Cd2OSe in I-42d, tetragonal | TASK | calculated smallest vertical gap minus fundamental gap at the TASK level 0.00 eV
CuIn5Se4S4 in P-42m | r²SCAN+rVV10 | cell volume per atom 26.0 Å³/atom
Cu3VTe3Se in R3m | harmonic phonons in HSE06 (as a correction to r²SCAN's) | HSE06 mean phonon frequency ⟨ω⟩ 150 cm⁻¹ | E_ZPE from HSE06 phonons 27.9 meV atom⁻¹ | lowest phonon frequency at cell-doubling wavevectors (HSE06, negative if imaginary) 31 cm⁻¹ | upper limit of the phonon spectrum calculated with HSE06 352 cm⁻¹ | HSE06 rms displacement of Te along one axis at 0 K 0.0398 Å | HSE06-calculated mean force constant of the tellurium sublattice 136 N/m
MgCd3Te4 in I-42m | r2SCAN | K_0 40 GPa
Mn7Ni9 in I4/mmm, (110) surface | r2SCAN | E_surf 2.45 J/m^2
PbS3 in P2_1/m, monoclinic | r²SCAN+rVV10 | ΔH_f -0.25 eV per atom
Nb7Mo2(211) slab in Immm, orthorhombic | r2SCAN | vacuum work function 4.09 eV
PbMg(CO3)2(10-17) slab in R-3, rhombohedral | r²SCAN+rVV10 | E_surf 0.58 J/m^2
BS (boron monosulfide) in R3m, rhombohedral | HSE06+D3 | calculated band gap 2.78 eV [measured: BS (rhombohedral (r-BS), R-3m): optical gap 3.1 eV (powder, absorption onset at 400 nm, p-type, UV-vis absorption)]
LuAl3C3 in Pbca, orthorhombic, temperature: 300 | Boltzmann equation in the hybrid HSE06 | mean ratio of phonon linewidth to phonon frequency at 300 K from the Boltzmann equation with HSE06 force constants 3.72 % | off-diagonal fraction κ_OD/κ_L at 300 K from phonon Boltzmann transport at the HSE06 level 10.58 %
TiMoC2 in R-3m, rhombohedral | r2SCAN | ΔH_f -0.52 eV per atom
chalcopyrite BeGeP2 | r2SCAN | calculated density 3.41 g/cm³ | E_hull (compound itself excluded from the hull) -39 meV atom⁻¹
Sr2Si5N8 in Pmn2_1, orthorhombic | r²SCAN, static, by perturbation theory | largest static nonlinear optical coefficient d for parallel polarisations 2.00 pm/V | powder average of the second-order non-linear coefficient d at zero frequency 1.339 pm/V
Sc3MgC4 in Immm, (100) surface | r2SCAN | E_surf 1.64 J/m^2
MoGe2 (molybdenum digermanide) in Pnma, orthorhombic | vdW-DF-cx | cell volume per atom 15.6 Å³/atom [measured: volume 15.65 Å³/atom (diffraction)]
ordered Ga1.5Al0.5O3 in R-3, rhombohedral | HSE06 | calculated minimum direct band gap 5.42 eV [measured: Ga1.5Al0.5O3 (alloy, monoclinic beta, C2/m): band gap 5.15 eV (film, XPS energy loss onset)]